DFT results

With DFT (PBEsol), we obtain for Co2SnGe (P21/c) a volume per atom of 14.3 A^3/atom.

Calculations on Cu₂GeS₂Se (Cc) with DFT (PBEsol) yield a volume per atom of 18.9 A^3/atom.

With DFT (PBEsol), we obtain for ordered Ta₀.₂₅Nb₀.₇₅NO (Cm) a volume per atom of 13.4 A^3/atom.

With SevenNet-l3i5 (machine-learned potential), we obtain for intermetallic AgCu₂ (I4/mmm) a volume per atom of 14.0 A^3/atom.

Calculations on PtSbSe (P3m1) with DFT (r2SCAN) yield a volume per atom of 22.1 A^3/atom.

With DFT (r2SCAN), we obtain for the zirconium iron arsenide Zr₄Fe₂As₃ (Amm2) a volume per atom of 17.3 A^3/atom.

Calculations on intermetallic CoPtCu₂ (P4mm) with DFT (PBEsol) yield a volume per atom of 12.2 A^3/atom.

Calculations on PSbSr₃ (Pmmn) with PET-MAD-S 1.6+D3(BJ) (machine-learned potential) yield a volume per atom of 33.7 A^3/atom.

With PET-OMat-S (machine-learned potential), we obtain for the cerium nickel aluminum silicide Ce₂Ni₂Al₃Si₅ (Cm) a volume per atom of 16.5 A^3/atom.

Calculations on intermetallic Mg₄MnPd₅ (P4/mmm) with DFT (PBEsol) (remark: not the ground state) yield a volume per atom of 15.3 A^3/atom.

Calculations on intermetallic La₃Cu (P4/mmm) with r2SCAN+SOC yield a volume per atom of 30.6 A^3/atom.

Calculations on intermetallic Rh₂Ir₃Pt₃ (C222) with r2SCAN+SOC yield a volume per atom of 14.5 A^3/atom.

With r2SCAN+rVV10, we obtain for Cr3Au5 (Cmmm) (remark: not the ground state) a volume per atom of 16.8 A^3/atom.

With DFT (PBEsol), we obtain for intermetallic Zr₅Zn (P4/mmm) a volume per atom of 20.9 A^3/atom.

With SevenNet-l3i5 (machine-learned potential), we obtain for CCrNTi (P4mm) a volume per atom of 9.4 A^3/atom.

Calculations on the lanthanum osmium copper carbide LaOs₂Cu₂C (P4/mmm) with DFT (r2SCAN) yield a volume per atom of 15.4 A^3/atom.

Calculations on SmAu2Si2 (I4/mmm) with PET-OMat-S (machine-learned potential) yield a volume per atom of 19.0 A^3/atom.

Calculations on PH4I (P4/nmm) with vdW-DF-C09 yield a volume per atom of 14.4 A^3/atom.

Calculations on Ti3MoIr (Cmcm) with PET-OMat-S (machine-learned potential) yield a volume per atom of 15.6 A^3/atom.

With SevenNet-l3i5 (machine-learned potential), we obtain for AlAs₃Ga₄N₂ (Cm) a volume per atom of 18.5 A^3/atom.

With DFT (PBEsol), we obtain for ordered LaIn₀.₂₅Ga₀.₇₅O₃ (P1̄) a volume per atom of 12.4 A^3/atom.

With DFT (PBEsol), we obtain for NaCNS (Pnma) a volume per atom of 18.8 A^3/atom. As measured, NaCNS (Pnma) has a volume of 19.36 Å³/atom (diffraction).

With hybrid DFT (HSE06), we obtain for ordered Cu₂Si₀.₅Ge₀.₅Se₃ (Cm) a volume per atom of 21.4 A^3/atom.

Calculations on the tantalum tungsten molybdenum oxide Ta₂WMoO₁₁ (R3m) with rVV10 yield a volume per atom of 15.8 A^3/atom.